Calculated properties

1. Fe₄RhCo₃ (P4/mmm), at 6 GPa: PBEsol average DOS within approximately ±0.2 eV of the Fermi level 0.826 states/eV per atom, spin polarisation of the electronic states near the Fermi level -60.59 %, largest single-site spin moment (m_max) 2.787 μB
2. HgZnSn₂O₆ (R3): PBE atomic volume 12.9 Å³ per atom
3. K3NaTe2O8 (P-3m1): SevenNet-0+D3(BJ) (machine-learned potential) (remark: without LO-TO splitting) maximum zone-center phonon frequency (no LO-TO splitting) 824 1/cm
4. Ag₆SiWO₈ (R3): PET-OMat-S (machine-learned potential) (remark: without LO-TO splitting) maximum zone-center phonon frequency (no LO-TO splitting) 854 1/cm
5. HfVO₄ (Cmmm), uniaxial [100] strain of +1.6%: SevenNet-0 (machine-learned potential) atomic volume 11.6 Å³ per atom
6. AuAlZr₂O₆ (Pmm2), at 5 GPa: HSE06@PBE calculated minimum direct energy gap 1.953 eV
7. InCuO (Cmme), at 15 GPa: PBEsol average DOS within approximately ±0.2 eV of the Fermi level 0.200 states/eV per atom
8. CoPtNi (P3m1), +0.75% uniaxial strain along [11-20]: EAM (force field) atomic volume 12.2 Å³ per atom
9. Sr₂Ti₂As₂OF₂ (I4/mmm): r2SCAN unit-cell parameter a 4.042 angstrom, unit cell dimension c 19.54 angstrom, calculated density 4.939 g/cm^3, average nearest-neighbor distance ⟨dNN⟩ 2.373 angstrom [experimental value: a = 4.049 Å]
10. delafossite CuYO₂ (R3̄m): PET-MAD-S 1.6 (machine-learned potential) atomic volume 15.3 Å³ per atom
11. MgZnSn₂O₆ (R3), (0001) plane strained biaxially by +3.6%: PBEsol electron effective mass m* 0.20 m_e
12. In₃Al₂Sb₅ (I4̄m2): LAK directionally averaged hole effective mass (harmonic mean) 0.091 m_e
13. SnGe₂SiO₈ (C2/m), (001) plane strained biaxially by +1%: LDA calculated minimum direct energy gap 1.716 eV
14. Ag3Cl2Br (P-6m2): PBE+D3(BJ) (remark: doubtful) directionally averaged hole effective mass (harmonic mean) 1.334 m_e
15. VSiCSn (P3m1): PET-OMat-S (machine-learned potential) elastic stiffness c11 79.41 GPa, elastic stiffness c12 26.27 GPa, elastic stiffness c13 44.82 GPa, elastic stiffness c33 219.9 GPa, elastic stiffness c44 -41.24 GPa
16. MoFe₂Al (I4/mmm), (001) plane strained biaxially by -3%: SevenNet-l3i5 (machine-learned potential) atomic volume 12.5 Å³ per atom